Calculated properties

## monoclinic Ca4PCl5 in No. 12, using the Ca4PBr5 cell parameters
HSE results
theoretical Eg (direct): 3.140 eV

## monoclinic Cd6SSe2Te3 in No. 6
AM05 results
remark: doubtful: it includes the strain energy of another functional's geometry
formation enthalpy: -0.48 eV atom⁻¹

## BaSn2O3 in C2/c
HSE results
theoretical VBM–CBM gap: 1.74 eV

## orthorhombic HfTi2N2 in No. 71
LDA results
theoretical VBM–CBM gap: 0.00 eV

## Ga4N3As in P3m1, +3% uniaxial strain along [1-100], other dimensions held
LDA results
theoretical VBM–CBM gap: 0.00 eV

## rhombohedral SiSb2Se4 in No. 166
HSE results
theoretical VBM–CBM gap: 0.35 eV

## La2GeMoO8 in I-4, +1.6% biaxial strain in the (001) plane
r²SCAN results
atomic volume: 13.9 Å^3/atom

## trigonal CdHfN2 in No. 156
SevenNet-0 (machine-learned potential) results
atomic volume: 13.8 Å^3/atom

## orthorhombic CsKGaCl5 in No. 44
GGA-PBEsol results
maximum zone-centre vibrational frequency of the computational cell: 344.2 1/cm

## orthorhombic ordered In0.5Ga0.5S in No. 46
r²SCAN results
remark: doubtful: two programs disagree under PBEsol
average nearest-neighbor distance: 2.407 Å
average nearest-neighbor distance around Ga (CN = 4): 2.285 Å

## trigonal CaSr2As2 in No. 164
LDA results
bulk modulus K: 44 GPa

## orthorhombic GeSe, uniaxial [010] strain of +0.5%
r2SCAN+rVV10 results
theoretical VBM–CBM gap: 1.05 eV
experimental value: unstrained GeSe (Pnma): band gap 1.0 eV (single crystal, optical absorption)

## orthorhombic Ti3NbPd8 in No. 71
PET-MAD-S 1.6 (machine-learned potential) results
remark: doubtful: the cell and its end members may not have kept one structure
energy relative to the composition-weighted average of NbPd2 and TiPd2 in their I4/mmm forms: 5.216 meV per atom

## monoclinic ordered PbSi0.5Ge1.5 in No. 8, under 2 GPa
r²SCAN results
electronic DOS in a window of about ±0.2 eV centered on the Fermi energy: 0.068 states/eV per atom

## InGaAlSb3 in C2221
GGA-PBEsol results
softest optical mode frequency at q = 0 (negative if unstable): 41.12 1/cm
mean phonon thermal conductivity κph at a temperature of 300 K: 11.62 W m-1 K-1
lattice thermal conductivity (κxx + κyy + κzz)/3 at 300 K with one isotope per element: 11.68 W m-1 K-1

## PbGeP2 in I-42d
GGA-PBEsol results
atomic volume: 23.0 Å^3/atom

## rhombohedral CaSn2N2 in No. 166
r2SCAN+D3(BJ) results
cell length a: 3.348 Å
c: 28.02 Å
ρ_calc: 5.595 g/cm^3
average nearest-neighbor distance: 2.330 Å

## orthorhombic PtPd2Cu in No. 65
MS2 results
atomic volume: 13.9 Å^3/atom

## LuOI in P4/nmm
BEEF-vdW results
formation enthalpy: -2.77 eV atom⁻¹

## tetragonal TiHfAu in No. 129
r²SCAN results
bulk resistivity at room temperature: 77.5 micro-ohm cm

## CaMg5Se6 in C2/m, +0.5% biaxial strain in the (100) plane
r²SCAN results
softest optical mode frequency at q = 0 (negative if unstable): 91.70 1/cm
⟨ε∞⟩: 5.690
polarization-averaged long-wavelength refractive index: 2.385

## rhombohedral Ba2LaNbO6 in No. 148
MN15 results
theoretical Eg (direct): 6.425 eV

## monoclinic MgSnO3 in No. 11
HSE06+D3(BJ) results
softest optical mode frequency at q = 0 (negative if unstable): 88.29 1/cm

## hexagonal Hf2InN in No. 194
optB88-vdW results
electronic DOS in a window of about ±0.2 eV centered on the Fermi energy: 0.366 states/eV per atom

## orthorhombic Li2PbSe3 in No. 44
SevenNet-0 (machine-learned potential) results
remark: doubtful: it relaxed to a cell whose proportions differ from the given one's by over 8%; without LO-TO splitting
highest Γ-point phonon frequency: 326 1/cm

## cubic KRbHgTe in No. 216
B3LYP results
theoretical VBM–CBM gap: 2.80 eV

## tetragonal ordered FeSi0.5Ge0.5 in No. 123
r²SCAN results
atomic volume: 10.9 Å^3/atom

## trigonal Zr2NbN3 in No. 164
GGA-PBEsol results
ρ0 × λ (∥ c): 8.071 10⁻¹⁶ Ω m²

## w-BN in P63mc, +1.5% shear strain between [11-20] and [1-100]
HSE results
remark: without LO-TO splitting
highest Γ-point phonon frequency: 1156 1/cm
experimental value: unstrained BN (hexagonal, AA' stacking, P63/mmc): highest zone-centre phonon 1366 cm⁻¹ (Raman spectroscopy)

## monoclinic MgPb2SnS4 in No. 10, uniaxial [100] strain of +1.2%
r²SCAN results
softest optical mode frequency at q = 0 (negative if unstable): 29.17 1/cm

## tetragonal Nb3Mo5 in No. 115
r²SCAN results
ρ_calc: 9.615 g/cm^3
average nearest-neighbor distance: 2.764 Å
cell length a: 4.525 Å
c: 6.397 Å
average distance from the Nb site to its 8 nearest neighbors: 2.774 Å

## orthorhombic WMoIrCo in No. 47, (001) in-plane biaxial strain of -1.2%
PET-OMat-S (machine-learned potential) results
softest optical mode frequency at q = 0 (negative if unstable): 108.1 1/cm